How well do first-principles methods describe CeCo2P2 (I4/mmm)?

Lattice constant a. Experiment gives 3.894 Å (295 K, powder X-ray diffraction). Calculations give 3.835 Å with DFT (PBEsol).

Lattice constant c. In the lab it is 9.604 Å. Calculations give 9.414 Å with DFT (PBEsol).